compound; symmetry; functional; remark; result; measured
CuMn2F6; C2/m; r2SCAN+U; -; "maximum local moment m_max 4.18 μ_B; saturation magnetization 0.96 T; E(lowest non-FM order) − E(FM) -65 meV per magnetic atom"; -
Mn3P4; C2/m, no. 12; r2SCAN; -; "maximum local moment m_max 2.43 μ_B; saturation magnetization 0.00 T; abs(P(EF)) 0.0 %; E(lowest non-FM order) − E(FM) -45 meV per magnetic atom"; -
AuCuGd; Imm2, no. 44; r2SCAN; -; "maximum local moment m_max 7.11 μ_B; saturation magnetization 0.00 T; abs(P(EF)) 4 %; E(lowest non-FM order) − E(FM) 0.0 meV per magnetic atom"; -
Co3F8; P-1, no. 2; r2SCAN+U; -; "maximum local moment m_max 3.09 μ_B; saturation magnetization 0.26 T; E(lowest non-FM order) − E(FM) -64 meV per magnetic atom"; -
V2BeO4; Fd-3m, no. 227; PBE; -; "maximum local moment m_max 1.07 μ_B; saturation magnetization 0.00 T; abs(P(EF)) 0.0 %; E(lowest non-FM order) − E(FM) -61 meV per magnetic atom"; -
V2Ba2Na3Se8; P2, no. 3; r2SCAN; -; "maximum local moment m_max 0.98 μ_B; saturation magnetization 0.03 T; abs(P(EF)) 100 %; E(lowest non-FM order) − E(FM) 1 meV per magnetic atom"; -
Mn3YO5; P21/m, no. 11; r2SCAN; -; "maximum local moment m_max 3.96 μ_B; saturation magnetization 0.00 T; E(lowest non-FM order) − E(FM) -58.6 meV per magnetic atom"; -
Sr2Co2O5; Cc; r2SCAN+U; -; "maximum local moment m_max 2.83 μ_B; saturation magnetization 0.00 T"; SrCoO2.5 (Ima2): ordered moment 3.12 μB (for Co, give or take 0.13, the larger of two, on the octahedral site, at 10 K, by neutron diffraction, on a powder)
Cu6S5; P-3m1, no. 164; r2SCAN; -; "maximum local moment m_max 0.26 μ_B; saturation magnetization 0.08 T; abs(P(EF)) 42 %; E(lowest non-FM order) − E(FM) 6 meV per magnetic atom"; -
CoTi2Se4; C2/m; r2SCAN; -; "maximum local moment m_max 1.84 μ_B; saturation magnetization 0.00 T; abs(P(EF)) 0.0 %"; -
MnVTe2; R-3m; r2SCAN+rVV10; -; "maximum local moment m_max 4.39 μ_B; saturation magnetization 0.00 T; E(lowest non-FM order) − E(FM) -23 meV per magnetic atom"; Mn0.5V0.5Te (alloy, NiAs type, P63/mmc): ordered moment 4.8 μB (for Mn, saturation moment per Mn ion, neutron diffraction)
Ti2ReO6; P42/mnm; r2SCAN; the magnetic order is undecided; "maximum local moment m_max 0.53 μ_B; saturation magnetization 0.00 T; abs(P(EF)) 0.0 %; E(lowest non-FM order) − E(FM) -4 meV per magnetic atom"; -
Rb2CaMnF6; Fm-3m; r2SCAN; -; "maximum local moment m_max 4.24 μ_B; saturation magnetization 0.36 T; E(lowest non-FM order) − E(FM) 0.0 meV per magnetic atom"; -
RuCoBa2O6; P-3m1, no. 164; r2SCAN+U; -; "maximum local moment m_max 1.50 μ_B; saturation magnetization 0.00 T; E(lowest non-FM order) − E(FM) -10 meV per magnetic atom"; -
Mn2ThSi2; I4/mmm, no. 139; r2SCAN+rVV10; -; "maximum local moment m_max 3.32 μ_B; saturation magnetization 0.00 T; abs(P(EF)) 0.0 %; E(lowest non-FM order) − E(FM) -110 meV per magnetic atom"; ordered moment 1.75 μB (tetragonal, for Mn)
CoFeCrSi; F-43m, no. 216; r2SCAN; -; "maximum local moment m_max 1.75 μ_B; saturation magnetization 0.81 T; abs(P(EF)) 100 %; E(lowest non-FM order) − E(FM) 21 meV per magnetic atom"; CoFeCrSi (alloy, Fm-3m): saturation moment per atom 0.705 μB (saturation magnetization)
PbMn4Sb3; Cmcm, no. 63; r2SCAN; -; "maximum local moment m_max 3.91 μ_B; saturation magnetization 0.97 T; abs(P(EF)) 19 %; E(lowest non-FM order) − E(FM) 64 meV per magnetic atom"; -
CoMnRh2O6; R3; r2SCAN+U; -; "maximum local moment m_max 3.24 μ_B; saturation magnetization 0.68 T; E(lowest non-FM order) − E(FM) 24 meV per magnetic atom"; -
La2Ni3Th2O10; I4/mmm; r2SCAN; -; "maximum local moment m_max 1.46 μ_B; saturation magnetization 0.00 T"; -
CoCaO3; Fdd2, no. 43; r2SCAN; -; "maximum local moment m_max 0.81 μ_B; saturation magnetization 0.00 T; E(lowest non-FM order) − E(FM) -15 meV per magnetic atom"; -
PdLi6I8; Fm-3m, no. 225; r2SCAN+rVV10; -; "maximum local moment m_max 0.96 μ_B; saturation magnetization 0.00 T; E(lowest non-FM order) − E(FM) -48 meV per magnetic atom"; -
LiIr2O6H3; Cm, no. 8; r2SCAN+D4; -; "maximum local moment m_max 0.43 μ_B; saturation magnetization 0.21 T; E(lowest non-FM order) − E(FM) 3 meV per magnetic atom"; -
NiMn(CN)2; R-3m; r2SCAN; -; "maximum local moment m_max 4.05 μ_B; saturation magnetization 0.00 T; abs(P(EF)) 0.0 %; E(lowest non-FM order) − E(FM) -7 meV per magnetic atom"; -
FrCuNpTe3; P21/m; r2SCAN+rVV10; -; "maximum local moment m_max 3.36 μ_B; saturation magnetization 0.00 T; abs(P(EF)) 0.0 %; E(lowest non-FM order) − E(FM) -5 meV per magnetic atom"; -
Mo2K3NF6; I4/mmm, no. 139; r2SCAN; -; "maximum local moment m_max 0.94 μ_B; saturation magnetization 0.00 T; E(lowest non-FM order) − E(FM) -187 meV per magnetic atom"; -
CrNaCs2F5; P4/mmm, no. 123; r2SCAN; -; "maximum local moment m_max 2.87 μ_B; saturation magnetization 0.00 T; E(lowest non-FM order) − E(FM) -27 meV per magnetic atom"; -
TiFe3O6; R3, no. 146; r2SCAN; -; "maximum local moment m_max 3.71 μ_B; saturation magnetization 0.46 T; E(lowest non-FM order) − E(FM) -144 meV per magnetic atom"; -
CaLiN2; P63/mmc, no. 194; PBE; -; "maximum local moment m_max 0.21 μ_B; saturation magnetization 0.00 T; abs(P(EF)) 0.0 %; E(lowest non-FM order) − E(FM) -13 meV per magnetic atom"; -
CdAgF4; I4/mcm, no. 140; r2SCAN; -; "maximum local moment m_max 0.58 μ_B; saturation magnetization 0.00 T; E(lowest non-FM order) − E(FM) -4 meV per magnetic atom"; -
Mn4F13; P1, no. 1; r2SCAN+rVV10; -; "maximum local moment m_max 3.45 μ_B; saturation magnetization 0.88 T; E(lowest non-FM order) − E(FM) 3 meV per magnetic atom"; -
Ag4Cl5F3; Pm, no. 6; r2SCAN; the magnetic order is undecided; "maximum local moment m_max 0.45 μ_B; saturation magnetization 0.16 T; abs(P(EF)) 34 %; E(lowest non-FM order) − E(FM) 3 meV per magnetic atom"; -
PdMnK2I6; P21/c, no. 14; r2SCAN+rVV10; -; "maximum local moment m_max 4.43 μ_B; saturation magnetization 0.00 T; E(lowest non-FM order) − E(FM) -12 meV per magnetic atom"; -